DFT results

TiWS₂Se₂ in P3m1, at 1.5 GPa | rev-vdW-DF2 | a: 3.326 Å | length of lattice vector c: 11.93 Å | theoretical density: 6.594 g cm⁻³ | avg. NN distance r_NN: 2.455 Å | minimum first-shell coordination distance d_min of Se: 2.539 Å | first-shell Se bond distance (max.): 2.570 Å
PbBa₂As₂ in Cmc2₁, same cell size and shape as Ba₂CdAs₂ | PBEsol | avg. NN distance r_NN: 2.954 Å | average of the 4 shortest interatomic distances from the Pb site: 2.891 Å
In₇P₅As₂ in C2, C2 ordering, 43% unlike pairs | r2SCAN | E_form: -0.38 eV atom⁻¹
SnPbCs₂I₆ in Pmc2₁, +1.5% (001) biaxial strain, out-of-plane dimension fixed | LDA (remark: doubtful) | m_h* (harmonic average over directions): 1.257 mₑ
Cr₃Se₄ in C2/m | PBE | magnetic moment: 1.43 μ_B/atom
Ge₃Si₃N₈ in C2 | PBE | minimum first-shell coordination distance d_min of Si: 1.740 Å | first-shell Si bond distance (max.): 1.771 Å
AlGaIn₄P₆ in Cm, uniaxial [100] strain of -1.5% | r2SCAN | conduction-band effective mass: 0.14 mₑ
TaN in P63/mmc, -4.5% biaxial strain in the (0001) plane | r2SCAN | a: 2.776 Å | length of lattice vector c: 6.000 Å | theoretical density: 16.17 g cm⁻³ | avg. NN distance r_NN: 2.195 Å | minimum first-shell coordination distance d_min of N: 2.195 Å | first-shell N bond distance (max.): 2.195 Å; vs experiment: unstrained TaN (P63/mmc): a = 3.048, c = 4.918 Å (diffraction); unstrained TaN (ε, hexagonal, P-62m): density = 13800 kg/m³, or 13.8 g/cm³